Calculated properties

With LDA, we obtain for GaB5N5P (P3m1) a density of states within about 0.4 eV of the Fermi energy of 0.250 states/eV per atom.
With r2SCAN, we obtain for Ti3Mo3Al2C4 (P3m1) a density of states within about 0.4 eV of the Fermi energy of 0.408 states/eV per atom.
Calculations on Hf3CN2 (P2/m) (+1% biaxial strain in the (100) plane) with r2SCAN yield a density of states within about 0.4 eV of the Fermi energy of 0.246 states/eV per atom, an energy relative to the unstrained structure of 4.180 meV/atom and a direction-averaged in-plane stress σip (positive for tension) of 5.777 GPa.
With PBE, we obtain for WMo7N8 (Cm) (at 3 GPa) a density of states within about 0.4 eV of the Fermi energy of 0.401 states/eV per atom.
With r2SCAN+SOC, we obtain for Ti3TaSi8 (Cm) a density of states within about 0.4 eV of the Fermi energy of 0.301 states/eV per atom.
With TPSS, we obtain for WMo5C6 (Amm2) (-0.5% uniaxial strain along [001]) a density of states within about 0.4 eV of the Fermi energy of 0.211 states/eV per atom, an energy relative to the unstrained structure of 0.460 meV/atom and a σ_uniaxial (tensile > 0) of -2.745 GPa.
With PBE, we obtain for ZrNi6Ge3Si3 (P-6m2) a density of states within about 0.4 eV of the Fermi energy of 0.610 states/eV per atom.
With LAK, we obtain for GeZr2NbO8 (P-4m2) (remark: doubtful) a density of states within about 0.4 eV of the Fermi energy of 0.214 states/eV per atom.
Calculations on ZrTi3Se5Te3 (P3m1) with LDA (remark: doubtful: the average over energy may be far from the value at the Fermi level itself, and can even change the other way) yield a density of states within about 0.4 eV of the Fermi energy of 0.409 states/eV per atom.
Calculations on Pb2Sb2O7 (Fd-3m) with PBE (remark: doubtful) yield a density of states within about 0.4 eV of the Fermi energy of 0.255 states/eV per atom.
Calculations on TaNbW2S8 (Pmm2) with GFN1-xTB (tight binding) yield a density of states within about 0.4 eV of the Fermi energy of 0.519 states/eV per atom, a G_VRH of 21.59 GPa, a VRH-averaged elastic modulus E of 57.73 GPa and a Poisson's ratio νH in the Hill approximation of 0.337.
With PBE, we obtain for GeSi5C5Sn (P3m1) (+1% biaxial strain in the (0001) plane) a density of states within about 0.4 eV of the Fermi energy of 0.114 states/eV per atom, an energy relative to the unstrained structure of 2.186 meV/atom and a direction-averaged in-plane stress σip (positive for tension) of 2.793 GPa.
With rev-vdW-DF2, we obtain for WZr2SnS8 (Pm) (at 4 GPa) a density of states within about 0.4 eV of the Fermi energy of 0.252 states/eV per atom.
Calculations on perovskite LaVO3 (Pnma) (-0.5% biaxial strain in the (001) plane) with PBEsol yield a density of states within about 0.4 eV of the Fermi energy of 0.490 states/eV per atom, a degree of spin polarisation around EF of 95.46 % and a maximum spin magnetic moment on a single atom of 1.709 Bohr magnetons. When unstrained LaVO3 (distorted perovskite, Pnma) is measured, the ordered moment is 1.3 μB (for V, neutron scattering).
Calculations on MnFe2Pd4Ni5 (Pmm2) with LDA yield a density of states within about 0.4 eV of the Fermi energy of 1.001 states/eV per atom, a degree of spin polarisation around EF of -34.88 % and a maximum spin magnetic moment on a single atom of 3.346 Bohr magnetons.
Calculations on AlB5P6 (P-62m) with LDA (remark: doubtful) yield a density of states within about 0.4 eV of the Fermi energy of 0.065 states/eV per atom.